First-principles data

Ca$_2$Zn$_3$Si in No. 69, (010)-oriented surface, terminated by a half-occupied layer of CaZn$_2$ over CaZnSi
functional: r2SCAN
surface energy γ: 1.25 J/m^2

C$_{16}$H$_{14}$FeN$_6$S$_4$ in No. 2, (011)-oriented surface, terminated by S over C, H, HS, H, N, C, C$_2$H, H, N and C$_4$H
functional: r2SCAN+rVV10
height of occupied surface states above the valence-band maximum (VBM): 0.23 eV
lowest empty surface level below the bottom of the conduction band: 0.16 eV
direction-averaged surface stress (tensile positive): 0.1 N/m

wurtzite ZnO, (11$\bar{2}$0)-oriented surface, terminated by ZnO over ZnO, from the bulk band edges
functional: r2SCAN
E$_{vac}$ − E$_{CBM}$: 4.95 eV
measured: electron affinity = 4.38 eV ((11-20) face)

Cu$_2$SiO$_3$ in No. 44, (051)-oriented surface, terminated by a half-occupied layer of O over Cu, from the bulk band edges
functional: r2SCAN
E$_{vac}$ − E$_{CBM}$: 5.19 eV

3C-SiC, Ge diffusing interstitially, q = 0
functional: CCSD(T) embedded in RPA+
remark: HSE06's gap at that k-point is only 0.44 eV in one structure, and the RPA is unsure at small gaps; HSE06's own value at that k-point differs by 0.55 eV from that with the cell's usual sampling, so the defect's levels disperse or its state differs; The program warned of gap_may_close; The region's orbitals weren't clearly set apart from the rest in both structures, so the two regions may not be alike; this method missed its lab check
activation energy for 3D migration: 1.73 eV

Bi$_{10}$Mo$_3$O$_{24}$ in No. 5, substitutional N on the O site, direct coordinates 0.18 0.14 0.84, Wyckoff symbol 4c
functional: r2SCAN with HSE06 band edges
remark: further charges may be stable
ZPL (e⁻ capture at q = 0): 2.96 eV
E$_{rel}$ (e⁻ capture at q = 0): 0.60 eV
mean phonon energy of the q → q − 1 electron-capture transition with q = 0: 64 meV
lower bound on the Huang–Rhys factor S for electron capture in charge state 0: 9.5
classical barrier height E$_b$ for radiationless electron capture at defect charge 0: 2.31 eV
peak emission energy E$_{em}$ for electron capture at charge 0 (if radiative): 2.36 eV

PbTaS2 in P63/mmc, (10-11) surface, ending in Pb over S
functional: r2SCAN
workfunction: 4.20 eV

MgGa$_2$TeO$_6$ in No. 15, (11$\bar{1}$)-oriented surface, terminated by GaO over MgO, from the bulk band edges
functional: HSE06
VBM depth below vacuum: 6.90 eV

Cu$_2$SiSe$_3$ in No. 9, interstitial H atom
functional: DD-RSH-CAM
transition level (+/-) above E$_v$: 0.63 eV
transition level (+/-) below E$_c$: 1.16 eV

Ti3P-type Nb$_3$Si in No. 86, dilute solid solution of strontium
functional: r2SCAN
remark: it replaces Nb; with a chemical potential of 0.0 eV for the replaced atom
solution energy relative to the elemental solute: 4.00 eV

IrSiSe in No. 14, (001)-oriented surface, terminated by Se over Si, from the bulk band edges
functional: HSE06
VBM depth below vacuum: 5.73 eV

Sc2MgZr in P4/mmm, (101) surface, ending in half a plane of Zr over Sc
functional: r2SCAN
direction-averaged surface stress (tensile positive): 1.4 N/m

C11b WSi$_2$, dilute solid solution of ruthenium
functional: r2SCAN
remark: it replaces W
enthalpy of solution at saturation: 1.18 eV
volume change: -1.7 Å³ per solute atom

cubic SrTiO$_3$, substitutional Fe on the Sr site
functional: HSE06
remark: further charges may be stable; The perfect crystal gains by a distortion that a defect or a carrier set off in another calculation, so it is probably unstable at 0 K, and these numbers are for the undistorted form
double donor level (2+/+) above E$_v$: 0.64 eV
double donor level (2+/+) below E$_c$: 2.70 eV
donor level (+/0) above E$_v$: 1.98 eV
donor ionization energy (+/0): 1.35 eV

La$_2$Pd$_2$O$_5$ in No. 84, antisite La on the Pd sublattice, in the growth environment that most promotes this defect
functional: r2SCAN with HSE06 band edges
remark: further charges may be stable
defect formation energy of the +1 charge state for E$_F$ at the valence band edge: 0.73 eV
defect formation energy of the 0 charge state for E$_F$ at the valence band edge: 2.82 eV

SrV6O11 in P63/mmc, (10-11) surface, ending in O (out of 4 O) over V and, on the other side, ending in 3 O (out of 4 O) over V and VO4
functional: r2SCAN
mean surface energy γ: 1.42 J/m^2
tensile surface stress averaged over both faces and all in-plane directions: 0.5 N/m

AlF$_3$ in No. 63, (001)-oriented surface, terminated by a half-occupied layer of F over F and Al, from the bulk band edges
functional: HSE06
VBM depth below vacuum: 13.25 eV

Ga$_3$AlP$_4$ in No. 215
functional: r2SCAN with HSE06 band edges
p-type Fermi-level pinning energy relative to the valence band maximum: -0.38 eV
E$_C$ − E$_F$ at the n-type dopability limit: -0.29 eV

GeSi7 in P-43m, B on Ge's site, in the growth that favours it most
functional: r2SCAN with HSE06 band edges
defect formation energy E^f for a mid-gap Fermi level: 0.76 eV

Na$_2$HgO$_2$ in No. 139, substitutional Cl on the O site
functional: r2SCAN with HSE06 band edges
donor level (+/0) above E$_v$: 1.89 eV
donor ionization energy (+/0): 1.07 eV
acceptor ionization energy (0/-): 2.41 eV
acceptor level (0/-) below E$_c$: 0.54 eV

Ni$_2$Te$_3$ in No. 166
functional: r2SCAN+rVV10
layer height h from lowest to highest nucleus: 6.23 Å
relaxation strain of the exfoliated layer: -4.2 %
bulk interlayer spacing: 8.50 Å
minimum interatomic separation between neighbouring layers: 3.49 Å

Gd2SBr2 in R-3m
functional: r2SCAN+rVV10
layer height h from lowest to highest nucleus: 6.62 Å
relaxation strain of the exfoliated layer: 0.0 %
bulk interlayer spacing: 9.71 Å
minimum interatomic separation between neighbouring layers: 3.86 Å

Nb$_3$Te$_4$ in No. 176
functional: r2SCAN+rVV10
Nb–Te nearest-neighbor distance: 2.78 Å

C10H18O4Sn2 in P-1, (100) surface, ending in H (out of H3C2O2) over H2C (out of H3C), H, C, Sn, 2 H, H (out of H3C), H4O, C, H3C, H2C2O2 (out of H3C2O2) and C, from the bulk band edges
functional: r2SCAN+rVV10
E$_{vac}$ − E$_{CBM}$: 1.81 eV

Sr2SnS4 in Ama2, Sr on Sn's site
functional: r2SCAN+rVV10 with HSE06 band edges
number of unpaired spins in charge state +3: 1
number of unpaired spins in charge state +2: 0.00
number of unpaired spins in charge state 0: 0.00
number of unpaired spins in charge state -2: 0.00

InGaO$_3$ in No. 148, (01$\bar{1}$2)-oriented surface, terminated by O over O and In
functional: r2SCAN
perpendicular relaxation of the outermost oxygen atoms away from the slab's central plane: -0.04 Å

quartz (SiO$_2$) in No. 154, substitutional N on the O site paired with substitutional N on the O site
functional: HSE06
remark: the host may rearrange around N_O–N_O(+2)
double donor level (2+/+) above E$_v$: 0.84 eV
double donor level (2+/+) below E$_c$: 6.94 eV

B$_6$O in No. 166, substitutional S on the O site, in the growth environment that most promotes this defect
functional: r2SCAN with HSE06 band edges
defect formation energy of the 0 charge state for E$_F$ at the valence band edge: 1.27 eV

La$_2$Pd$_4$P$_3$ in No. 119, (001)-oriented surface, terminated by P over La
functional: r2SCAN
workfunction: 4.46 eV

zinc blende BAs, substitutional Si on the As site paired with a B vacancy
functional: HSE06
remark: at or just beyond a band edge in HSE06
donor level (+/0) above E$_v$: -0.03 eV
donor ionization energy (+/0): 1.86 eV

Zn$_4$P$_6$N$_{12}$S in No. 217, (211)-oriented surface, terminated by a half-occupied layer of N over N and 3 Zn and, on the other side, terminated by a half-occupied layer of N over 2 P
functional: r2SCAN
mean surface energy γ: 2.13 J/m^2
tensile surface stress averaged over both faces and all in-plane directions: -0.1 N/m

Fe$_{0.5}$Mn$_{0.5}$B$_4$ in No. 58, random substitutional alloy
functional: r2SCAN
ΔH$_f$: -0.16 eV per atom